Simulation summary

According to PET-OMAD-S (machine-learned potential), tetragonal Ga2LiRbS4 (I-4, No. 82) has a lowest optical phonon at the zone centre (negative if imaginary) of 61.24 cm⁻¹.
At the r²SCAN+D3(BJ) level, Ag3PO4 (P-3m1) shows a volume of 14 Å³ per atom. In the lab, Ag3PO4 (P-43n) shows a volume of 13.68 Å³/atom (diffraction).
At the GW (G0W0@r²SCAN) level, rhombohedral Al2PSb (R3m, No. 160) (under an applied pressure of 4 GPa) shows a calculated smallest direct gap of 1.429 eV.
According to r²SCAN+rVV10, SnH4 (C2/c) (at 8 GPa) has a lowest optical phonon at the zone centre (negative if imaginary) of 65.08 cm⁻¹.